DFT results

When β-NaS (ε_biax = +3% in the (11-20) plane) is calculated with PBE+D3, the conduction-band effective mass is 0.44 m0. When Er3Co8Sn4 (P63mc) is calculated with PBE, the unit-cell parameter a is 8.865 angstrom and the c is 7.410 angstrom. We ran LDA on ordered HgS0.875Se0.125 (P3m1) and found that its formation energy is -0.27 eV/atom. When a sheet of WSSe (+1% biaxial strain in its plane) is calculated with HSE06@PBE, the computed lowest direct bandgap is 2.178 eV. We ran MACE-MPA-0 (machine-learned potential) on SnSi3C2Ge2 (P3m1) (remark: doubtful: it includes the strain energy of another functional's geometry) and found that its formation energy is 0.21 eV/atom. We ran PBEsol on La2WO6 (Ccce) (remark: doubtful) and found that its conduction-band effective mass is 2.20 m0. We ran r²SCAN on Ta2V3Si (P63/mmc) (+4.5% biaxial strain in the (0001) plane) and found that its perpendicular strain ε⊥ along the (0001) normal is -4.009 %. When β-Si3N4 (P63/m) (started as P63) is calculated with PBE+D3, the cell volume per atom is 10.5 A^3/atom. When it is measured, the volume is 10.39 Å³/atom (200 K, diffraction). When TaNb5N6 (C2/m) (in the TaMo5N6 lattice) is calculated with LDA, the electronic DOS in a window of about ±0.4 eV centered on the Fermi energy is 0.282 states/eV per atom. When Al6PAs2Sb3 (P3m1) (ε_biax = +0.75% in the (0001) plane) is calculated with LDA (remark: doubtful), the conduction-band effective mass is 0.23 m0. When zinc blende GaSb is calculated with r²SCAN, the unit-cell parameter a is 6.133 angstrom, the D_calc is 5.514 g/cm3 and the nearest-neighbor distance averaged over all atoms is 2.656 angstrom. In the lab, it shows a = 6.095 Å (zincblende, 77 K) and a density of 5.614 g/cm³ (zincblende). When Ti4CN3 (C2/m) (ε_biax = -1% in the (010) plane) is calculated with PBE, the unit-cell parameter a is 9.919 angstrom, the unit-cell parameter b is 3.033 angstrom, the c is 5.173 angstrom, the D_calc is 5.319 g/cm3, the nearest-neighbor distance averaged over all atoms is 2.108 angstrom and the minimum distance from Ti to its nearest neighbors is 2.100 angstrom. When Sr2WReO6 (Fm-3m) is calculated with MACE-MPA-0 (machine-learned potential) (remark: without LO-TO splitting), the ω_max(Γ) is 582 cm^-1. We ran PBEsol on 15R-ZnS and found that its ΔE relative to P63mc (form 1) is -0.28 meV per atom. We ran SevenNet-l3i5+D3(BJ) (machine-learned potential) on Ba2Zr2Ti3O12 (R-3) (uniaxial strain ∥ [11-20]: +4.5%) and found that its energy difference ΔE with respect to the unstrained lattice is 13.56 meV per atom and its applied uniaxial stress (σ > 0 for tension) is 7.205 GPa. When a sheet of In3Ga5Se8 (-2% biaxial strain in its plane) is calculated with SevenNet-l3i5 (machine-learned potential), the energy difference ΔE with respect to the unstrained lattice is 6.564 meV per atom and the average in-plane stress (tensile positive) is -1.643 N/m.